[SevenNet-0 (machine-learned potential)] willemite-II trisilicon tetranitride (I4̄3d): mean atomic volume = 9.7 Å³ per atom [measured: Si3N4 (P63/m): volume = 10.39 Å³/atom (150 K, diffraction)]
[r²SCAN] ZrV4N5 (Immm), -1.2% uniaxial strain along [100]: lattice parameter along the a axis = 2.954 Å, b lattice parameter = 4.226 Å, unit-cell edge length c = 15.05 Å, crystallographic density D_x = 6.454 g/cm3, nearest-neighbor distance averaged over all atoms = 2.036 Å, d_min(N–first shell) = 2.013 Å
[BLYP] NbMo₃C₂N₂ (Pm): formation energy = -0.45 eV atom⁻¹
[PBEsol] SrPbSn2O6 (P4/mmm), on the lattice of CaPbSn2O6: nearest-neighbor distance averaged over all atoms = 2.189 Å, ⟨d⟩ from the Sr site to its 12 NNs = 2.845 Å